First-principles data

PBE+rVV10L gives the (0001) surface of ilmenite-type MgGeO3 (R-3) (d_slab = 13.8 Å) an electron affinity of 2.06 eV.

DFT (PBEsol) gives the (110) surface of SnGeO4 (I41md) (6.9 Å film) an electron affinity of 6.22 eV.

DFT (PBE) gives the (11-20) surface of NbTaLi2O6 (R-3) (d_slab = 5.2 Å) an electron affinity of 3.02 eV.

HSE06@PBE gives the (10-10) surface of 4H-ZnSe (P6_3mc) (d_slab = 10.3 Å) an electron affinity of 3.83 eV. Measurements on ZnSe (F-43m) find an electron affinity of 3.9 eV.

HSE06@PBE predicts that a two-dimensional crystal of ordered InSe0.75S0.25 (Cm) (number of layers: 1) (remark: doubtful) has an electron affinity of 4.12 eV.

DFT (PBEsol) predicts that the (11-20) surface of ordered HgS0.5Se0.5 (P3m1) (d_slab = 4.3 Å) has an electron affinity of 4.08 eV.

DFT (r2SCAN) gives the (010) surface of Ag2S (Cmcm) (d_slab = 10.4 Å) an electron affinity of 4.36 eV. As measured, Ag2S (P21/c) has an electron affinity of 3.66 eV.

hybrid DFT (HSE06) predicts that a two-dimensional crystal of PtS2 (P-3m1) (4-layer slab) has an electron affinity of 4.81 eV.

DFT (PBEsol) gives the (11-20) surface of Al3In2P4As (R3m) (d_slab = 8.0 Å) an electron affinity of 4.22 eV.

DFT (LDA) gives the (11-20) surface of ordered AlP0.5As0.5 (R3m) (d_slab = 6.0 Å) an electron affinity of 5.31 eV.

DFT (LDA) predicts that a two-dimensional crystal of 2H-WS2 (P6_3/mmc) (2-layer slab) has an electron affinity of 4.25 eV. In the lab, WS2 (R3m) shows an electron affinity of 3.62 eV (film, 1 layer, inverse photoemission with UPS).

rSCAN gives a two-dimensional crystal of InCl an electron affinity of 2.48 eV.

hybrid DFT (HSE06) gives Sn(Sb) in a sheet of MnSb2F12 (doped with 25% tin) (remark: doubtful) an electron affinity of 9.05 eV.

HSE06@PBE predicts that the (100) surface of monoclinic GaAlO3 (d_slab = 17.7 Å) has an electron affinity of 3.39 eV.

DFT (PBEsol) predicts that the (100) surface of GaNO4 (I-4) (d_slab = 9.1 Å) has an electron affinity of 4.62 eV.

HSE06@PBE gives the (11-20) surface of In2GaAlP4 (P3m1) (8.1 Å film) an electron affinity of 3.50 eV.

BLYP predicts that a two-dimensional crystal of Hf3S4Se2 has an electron affinity of 4.76 eV.

DFT (LDA) predicts that a two-dimensional crystal of 4H-SnSe2 (2-layer slab) has an electron affinity of 5.68 eV. As measured, SnSe2 (P-3m1) has an electron affinity of 5.18 eV (n-type).

hybrid DFT (HSE06) gives the (100) surface of CuLaOSe (P4/nmm) (d_slab = 8.0 Å) an electron affinity of 1.85 eV.

DFT (LDA) predicts that a two-dimensional crystal of TiSSe (R3m) (5-layer slab) (remark: doubtful) has an electron affinity of 5.94 eV.

DFT (PBEsol) predicts that the (100) surface of In3NAs2 (Imm2) (d_slab = 6.0 Å) has an electron affinity of 4.38 eV.

hybrid DFT (HSE06) gives neutral V(P) (site 2 of 3) in a sheet of As4P3Br3 (30-atom supercell) (remark: doubtful) an electron affinity of 4.62 eV.

HSEsol predicts that the (11-20) surface of Pb5S3SeTe (R3m) (d_slab = 4.3 Å) has an electron affinity of 3.06 eV.

HSE06@PBE predicts that the (010) surface of alumotantite (TaAlO4) (d_slab = 5.6 Å) has an electron affinity of 2.47 eV.

DFT (PBE) predicts that the (110) surface of zincblende ZnTe (d_slab = 4.4 Å) has an electron affinity of 3.07 eV. When ZnTe (F-43m) is measured, the electron affinity is 3.5 eV (300 K).

DFT (r2SCAN) predicts that a film, in (001) orientation, of HfO2 (~10 Å thick) has an electron affinity of 3.40 eV.

WC gives a two-dimensional crystal of Sc3SbAs2Se3Te6 (remark: doubtful) an electron affinity of 5.06 eV.

r²SCAN+D3(BJ) gives a two-dimensional crystal of Mo3S4Se2 (remark: doubtful) an electron affinity of 3.98 eV.

revPBE+D3(BJ) predicts that the (110) surface of ordered In0.5Al0.5Sb (I-42d) (d_slab = 9.0 Å) has an electron affinity of 3.63 eV.

DFT (PBE) gives the (110) surface of ordered Sn0.5Si0.5O2 (C222_1) (d_slab = 10.2 Å) an electron affinity of 6.11 eV.

DFT (PBEsol) gives the (110) surface of MgGeP2 (I-42d) (8.2 Å film) an electron affinity of 4.43 eV.

PW91 gives the (001) surface of CsI3 (Pnma) (10.5 Å film) an electron affinity of 4.25 eV.